DFT results

At the vdW-DF-cx level, CaH12O6Br2 (P321) (+1% uniaxial strain along [0001], other dimensions held) shows a theoretical lowest direct bandgap of 4.387 eV. At the HSE03 level, orthorhombic TiZrO4 (P2_12_12) (under biaxial strain of -1.5% in the (010) plane) shows a theoretical lowest direct bandgap of 3.964 eV. As measured, unstrained TiZrO4 (alloy, Pbcn) has a band gap of 3.65 eV (diffuse reflectance at room temperature). According to HSE06@PBE, CaZnPI (R3m) has a theoretical lowest direct bandgap of 2.540 eV. According to HSE, hexagonal AlLiC (P6_3/mmc) has a theoretical lowest direct bandgap of 2.894 eV. According to HSE06@PBE, monoclinic Hf2S3O (P2_1) (under biaxial strain of -0.8% in the (100) plane) has a theoretical lowest direct bandgap of 2.579 eV. At the mBJ level, tetragonal Ga2CuAgSe4 (I-4) (pressure: 6 GPa) shows a theoretical lowest direct bandgap of 1.350 eV. At the HSE06@PBE level, HgBe3S4 (Cm) shows a theoretical lowest direct bandgap of 2.888 eV. According to HSE, CaAl2Si2-type Cd2BaAs2 (P-3m1) has a theoretical lowest direct bandgap of 0.804 eV. In the lab, it shows a band gap of 0.73 eV (powder, photoluminescence).